According to r²SCAN, Au4In2AlSn3 [P3m1, no. 156] has a calculated Eg of 0.0 eV.
At the r2SCAN+rVV10 level, La2O2I [P4/nmm, no. 129] shows a calculated Eg of 0.0 eV.
At the r2SCAN+rVV10 level, AgCuCl2 [R3m] shows a calculated Eg of 0.2 eV.
At the HSE level, ThOSe [P4/nmm, no. 129] shows a calculated Eg of 1.6 eV. In the lab, ThOSe (P4/nmm) shows a band gap of 1.65 eV (single crystal, single-crystal optical absorption).
According to HSE, Ge(SO4)(TeO3) [P3, no. 143] has a calculated Eg of 5.3 eV.
At the HSE level, WMo2Se6 [Cmcm, no. 63] shows a calculated Eg of 1.5 eV.
At the r²SCAN level, theta-CuGa2 [P4/mmm] shows a calculated Eg of 0.0 eV.
According to GGA-PBE, monoclinic Ga2Se3 has a calculated Eg of 1.1 eV. Measurements on it find a band gap of 1.96 eV (β, 300 K, indirect, electroabsorption).
At the HSE level, NS2O2 [Cm, no. 8] shows a calculated Eg of 2.4 eV.
According to DD-r2SCANH with spin-orbit coupling, Ga2TeS2 [I4_1md, no. 109] has a calculated Eg of 3.3 eV.
At the HSE level, LuBiF6 [Pmn2_1, no. 31] shows a calculated Eg of 7.0 eV.
According to DD-r2SCANH with spin-orbit coupling, elpasolite Cs2AgBiCl6 has a calculated Eg of 3.3 eV. Experimentally, it has a band gap of 2.77 eV (elpasolite (double perovskite), powder, indirect).
At the HSE level, RbF [R3m, no. 160] shows a calculated Eg of 7.7 eV. Experimentally, RbF (NaCl structure, Fm-3m) has a band gap of 10.3 eV.
According to r²SCAN, CaMg5P4 [P-3m1, no. 164] has a calculated Eg of 1.7 eV.
At the HSE level, Rb2Pb3O7 [P2/m, no. 10] shows a calculated Eg of 1.8 eV.
According to r2SCAN+U, Mn3VF8 [P2] has a calculated Eg of 1.9 eV.
At the HSE level, AgLaTi2O6 [R32, no. 155] shows a calculated Eg of 3.0 eV.
At the r2SCAN+U level, Sr2FeRuO6 [Fm-3m, no. 225] shows a calculated Eg of 1.0 eV.
According to r²SCAN, Mn7O12 [P-1, no. 2] has a calculated Eg of 0.8 eV.
At the r2SCANh level, Mg2BN2Br [C2/c] shows a calculated Eg of 4.7 eV.
According to GGA-PBE, LiAlSi2N4 [Pmn2_1, no. 31] has a calculated Eg of 4.0 eV.
According to HSE, Rb3NaO [P6_3/mmc, no. 194] has a calculated Eg of 0.3 eV.
According to r²SCAN, CaTmNiGe3 [Pmmn] (remark: 4f levels left out) has a calculated Eg of 0.0 eV.
According to r²SCAN, BaPbSi2O6 [Cmcm] has a calculated Eg of 4.4 eV.
At the r²SCAN level, CrPuS3 [Pnma, no. 62] shows a calculated Eg of 0.2 eV.
At the HSE level, Ba3MgSi2O8 [P-3m1, no. 164] shows a calculated Eg of 6.6 eV.
At the HSE level, orpiment (As2S3) [P21/c] shows a calculated Eg of 3.0 eV. Experiment gives it a band gap of 2.5 eV (monoclinic).
At the HSE level, Li5CdGeBi [R3m, no. 160] shows a calculated Eg of 0.2 eV.
According to HSE, LaLuS3 [Pnma, no. 62] has a calculated Eg of 1.3 eV.
According to HSE, KHI2 [I4/mcm, no. 140] has a calculated Eg of 4.7 eV.
At the evGW0 level, LiBiTe2 [R-3m, no. 166] shows a calculated Eg of 1.7 eV.
According to HSEsol, Cs2NaAgCl6 [I4/mmm, no. 139] has a calculated Eg of 1.3 eV.